| Formula | Symmetry | experimental value | Method | Remark | Result |
|---|---|---|---|---|---|
| cubic EuTiO3 | - | a = 3.905 Å (cubic perovskite) | DFT-LDA | - | lattice parameter along the a axis 3.839 Å |
| B1 SrO | - | a = 5.16 Å (cubic) | revPBE+D3 | - | lattice parameter along the a axis 5.155 Å |
| Pd2Al | Pnma, #62 | - | r²SCAN | - | lattice parameter along the a axis 5.439 Å; unit cell dimension b 4.081 Å; lattice parameter c 7.816 Å |
| K4Nb2S11 | Pca21, #29 | a = 13.107, b = 7.471, c = 17.966 Å (293 K, diffraction, on the paper's own axes) | r2SCAN+D4 | - | lattice parameter along the a axis 13.171 Å; unit cell dimension b 7.436 Å; lattice parameter c 17.938 Å |
| Cs2MgSn3Se8 | P212121 | a = 7.905, b = 12.766, c = 18.474 Å (293 K, diffraction, on the paper's own axes) | HSE | it relaxed far from the starting structure | lattice parameter along the a axis 7.996 Å; unit cell dimension b 13.806 Å; lattice parameter c 18.772 Å |
| rock-salt GdN | - | a = 4.974 Å | BEEF-vdW | - | lattice parameter along the a axis 5.013 Å |
| anti-CdI2-type Ta2C | - | a = 3.104, c = 4.939 Å (anti-CdI2 type, neutron powder diffraction) | HSE | - | lattice parameter along the a axis 3.096 Å; lattice parameter c 4.927 Å |
| tetragonal LaOCl | P4/nmm | a = 4.119, c = 6.883 Å (298 K) | PBE0 | - | lattice parameter along the a axis 4.113 Å; lattice parameter c 6.940 Å |
| GdB6 | Pm-3m, #221 | a = 4.13 Å (CaB6 type (D21)) | r2SCAN+D4 | - | lattice parameter along the a axis 4.088 Å |
| NbN | Fm-3m, #225 | a = 4.4 Å (fcc) | BLYP | - | lattice parameter along the a axis 4.479 Å |
| hP12-WB2 | P63/mmc, #194 | a = 2.985, c = 13.878 Å (W2B5 type, arc-melted, X-ray powder diffraction) | vdW-DF3-opt2 | - | lattice parameter along the a axis 3.007 Å; lattice parameter c 14.036 Å |
| hcp Ru | P63/mmc | a = 2.71, c = 4.28 Å (hcp, 298 K) | HSE | - | lattice parameter along the a axis 2.683 Å; lattice parameter c 4.232 Å |